Q: What does PET-OMAD-S (machine-learned potential) give for Mg2ScPd3 [P4/mmm]?
A: The heat of formation is -0.78 eV/atom.

Task: estimate the LDA result for SSn₇Te₆ [R3̄m].
Answer: atomic volume 29.3 Å3/atom

Task: estimate the r2SCAN result for Au₉NiPt₂ [C2/m].
Answer: B0 173 GPa

Task: estimate the LDA result for Ag₂Pd₂SbSn [P4mm].
Answer: heat of formation -0.20 eV/atom

Q: What does PBEsol give for Ag₂Pt₃Zn [P4/mmm]?
A: The B0 is 194 GPa.

Task: estimate the PBEsol result for Fe₄S₄Ti [I4/m].
Answer: magnetization M 0.53 μB per atom

Q: What does PBEsol give for AlZn₇ [P6̄m2]?
A: The B0 is 82 GPa.

Q: What does PBEsol+DMFT give for CoIrV [P6₃/mmc] ((0001)-plane biaxial strain: +1.5%)?
A: The largest long-lived d-shell local moment in the paramagnetic state is 0.180 μ_B, the largest instantaneous d-shell magnetic moment is 1.847 μ_B and the mass enhancement m*/m is 1.289.

Q: What does HSE06 give for BeCuGaS3 [Cm] (on the lattice of BeCuGaSe3)?
A: The theoretical bandgap is 1.87 eV.

Q: What does HSE06 give for AsISr₂ [R3̄m] ([11̄00] axis strained uniaxially by -1.5%)?
A: The theoretical direct gap Eg,dir is 2.300 eV, the total energy per atom referenced to zero strain is 1.263 meV per atom and the σ_uniaxial (tensile > 0) is -0.738 GPa.

Task: estimate the r2SCAN result for indium(III) phosphate [I4₁/amd] (remark: doubtful: two programs disagree under PBEsol).
Answer: harmonic average of the effective mass of holes over crystal directions 4.419 m0

Q: What does r2SCAN give for strontium orthogermanate [Fddd]?
A: The ε∞ (isotropic average) is 3.051 and the directionally averaged long-wavelength refractive index is 1.747.

Q: What does PBEsol give for BaAuZn2 [R-3m]?
A: The atomic volume is 24.2 Å3/atom.

Task: estimate the PBEsol result for BInNP [R3m] (at p = 10 GPa) (remark: doubtful: the gap is so narrow that the bands may be crossed or inverted).
Answer: theoretical bandgap 0.12 eV

Q: What does PBEsol give for Cl₄Cs₂RbTl [I4/mmm]?
A: The heat of formation is -1.74 eV/atom.

Task: estimate the PBEsol result for AsC₂SnZr₄ [P6̄m2].
Answer: heat of formation -0.99 eV/atom

Task: estimate the HSE06 result for tetragonal silicon disulfide [I4̄2d] ((001) biaxial strain, ε∥ = +1.6%, ε⊥ = 0).
Answer: theoretical bandgap 4.36 eV

Task: estimate the PBEsol result for CdCu₂PbS₂Te₂ [Fmm2] (at p = 2 GPa) (remark: without LO-TO splitting).
Answer: maximum zone-center phonon frequency (no LO-TO splitting) 286 cm^-1

Task: estimate the MACE-MPA-0 (machine-learned potential) result for Ga4B2As3Sb3 [P3m1].
Answer: B0 60 GPa

Q: What does HSE03 give for AuLaNiZn [R3m]?
A: The theoretical bandgap is 0.00 eV.

Task: estimate the r2SCAN result for face-centered cubic gold ([111] axis strained uniaxially by -0.75%) (remark: doubtful: the k-mesh, or the interpolation on it, may be too coarse).
Answer: total energy per atom referenced to zero strain -0.251 meV per atom and σ_uniaxial (tensile > 0) 0.095 GPa

Q: What does HISS give for Ga₃In₂P₃Se₂Te [Pmm2]?
A: The atomic volume is 24.9 Å3/atom.

Task: estimate the PET-OMat-S (machine-learned potential) result for CdTaN2 [P4/mmm].
Answer: atomic volume 11.9 Å3/atom

In the lab, ZnCN2 (I-42d) shows a volume of 13.16 Å³/atom (293 K, diffraction).
Q: What does OFR2 give for zinc cyanamide [R3̄m]?
A: The atomic volume is 10.5 Å3/atom.

Task: estimate the r2SCAN result for HgSe₂Zn [P3m1].
Answer: crystal density 6.764 g/cm3, mean nearest-neighbour distance 2.529 Å, unit-cell parameter a 4.163 Å, length of lattice vector c 13.87 Å and Zn-site bond length averaged over the 4 nearest neighbours 2.501 Å

Experimentally, MnGe (B20, P213) at ambient pressure has a saturation moment per atom of 0.95 μB (in a saturating field, 5 K, approximate; field-induced technical saturation above about 13 T, helimagnet, magnetization curves).
Task: estimate the HSE06 result for manganese monogermanide [P2₁3] (at p = 15 GPa).
Answer: magnetization M 1.50 μB per atom

Task: estimate the N12-SX result for SrO4Br2 [Ccce] (on the lattice of SrO4Cl2).
Answer: theoretical direct gap Eg,dir 3.525 eV

Q: What does BEEF-vdW give for Br₃ClHgNa₂ [Amm2]?
A: The heat of formation is -1.28 eV/atom.

Task: estimate the HSE06 result for Cu₃Ir₂ [C2/m].
Answer: density of states within about 0.4 eV of the Fermi energy 0.479 states/eV per atom and maximum phonon frequency at Γ (simulation cell) 236.9 cm^-1

Q: What does r2SCAN give for N₂Zr₃ [R3̄m] (at p = 1.5 GPa)?
A: The min. optical phonon freq. at Γ (imag. as negative) is 101.2 cm^-1.

Q: What does GW (G0W0@HSE06) give for cesium hexafluoroiodate(V) [R3̄] ((101̄0)-plane biaxial strain: -1%)?
A: The theoretical direct gap Eg,dir is 7.372 eV.

Task: estimate the r2SCAN-L result for Hf₂InN [R3m].
Answer: density of states within about 0.2 eV of the Fermi energy 0.376 states/eV per atom and ⟨vF⟩ 4.762 10⁵ m/s